FeUSe3 (Cmcm): theory against experiment

Volume. Calculations give 21.99 Å³/atom with r²SCAN. In the lab it is 21.98 Å³/atom (297 K, diffraction).